Computed values

At the r²SCAN+SOC level, AsGe5Ti3 (C2, no. 5) shows a theoretical electronic band gap of 0.00 eV.
At the r2SCAN meta-GGA level, InMg3Ni2Rh2 (Fmmm, no. 69) (biaxial ε_∥ = +1.5%, (100) plane) shows a theoretical electronic band gap of 0.00 eV.
At the DFT (PBEsol) level, InO2Rb (R3m, no. 160) shows a theoretical electronic band gap of 2.24 eV.
At the HSE06 hybrid DFT level, AlB2N3 (Imm2, no. 44) shows a theoretical electronic band gap of 4.49 eV.
According to RS-DDH, RbAu (Fm-3m) (on the lattice of CsAu) has a theoretical electronic band gap of 3.71 eV.
According to HSE06 hybrid DFT, Al3PSb2 (I-4m2, no. 119) (biaxial ε_∥ = -1%, (110) plane) has a theoretical electronic band gap of 1.44 eV.
According to HSE06 hybrid DFT, AsGa4P3 (Cm, no. 8) has a theoretical electronic band gap of 1.95 eV. In experiments on GaP0.75As0.25 (alloy, F-43m), the band gap is 2.12 eV (300 K, indirect, single-crystal epitaxial film, optical measurement).
At the r2SCAN meta-GGA level, Co2NiP6Si3 (C2, no. 5) shows a theoretical electronic band gap of 0.00 eV.
According to AM05, Al2O3S3Si2 (P1, no. 1) has a theoretical electronic band gap of 2.45 eV.
At the HSE06 hybrid DFT level, Cd2MgO5Zn2 (Imm2, no. 44) shows a theoretical electronic band gap of 1.81 eV.
At the AM05 level, Ag2CaIn (Fm-3m, no. 225) shows a theoretical electronic band gap of 0.00 eV.
At the HSE06 hybrid DFT level, InGa6As7 (I-4m2) shows a theoretical electronic band gap of 1.15 eV.
At the GW (G0W0 from r²SCAN) level, YBiO2I2 (P4mm) (+1% biaxial strain in the (001) plane) shows a theoretical electronic band gap of 3.13 eV.
At the sX-LDA level, ZrWSe3Te (P3m1) (at 4 GPa) shows a theoretical electronic band gap of 0.00 eV.
At the mBJ level, C2HgO6Sr (R-3, no. 148) shows a theoretical electronic band gap of 4.07 eV.
According to DD-RSH-CAM, GaN6Sc5 (Pmmm, no. 47) (in the unit cell of Sc5InN6) has a theoretical electronic band gap of 1.58 eV.
At the AM05 level, CdHgS5Zn3 (Imm2, no. 44) (in the unit cell of CdHgZn3Se5) shows a theoretical electronic band gap of 0.70 eV.
At the DD-r²SCANH level, Al3GaN4 (C2/m, no. 12) shows a theoretical electronic band gap of 5.50 eV. When Al0.75Ga0.25N (alloy, wurtzite, P63mc) is measured, the band gap is 5.25 eV (film, 300 K, deep-UV photoluminescence).
At the r2SCAN meta-GGA level, Sr6AlFeO2 (Fm-3m) (-0.5% uniaxial strain along [111]) (remark: doubtful: the cell isn't fully relaxed) shows a theoretical electronic band gap of 0.00 eV.
According to HISS, HgSeSn3Te3 (Amm2, no. 38) (remark: doubtful) has a theoretical electronic band gap of 0.21 eV.
According to DD-r²SCANH, fluorite ceric oxide (biaxial ε_∥ = +1%, (001) plane) has a theoretical electronic band gap of 3.18 eV. In the lab, unstrained CeO2 (Fm-3m) shows a band gap of 3.19 eV.
At the HISS level, HfSe3 (P21/m) (-0.75% uniaxial strain along [010]) shows a theoretical electronic band gap of 1.22 eV. In experiments on unstrained HfSe3 (ZrSe3 type, P21/m), the optical gap is 1.02 eV (diffuse reflectance spectroscopy).
According to evGW0@PBEsol, HfSn3O8 (I-42m) has a theoretical electronic band gap of 3.34 eV.
According to HISS, Cs2O8PbSe2 (R-3m, no. 166) has a theoretical electronic band gap of 5.96 eV.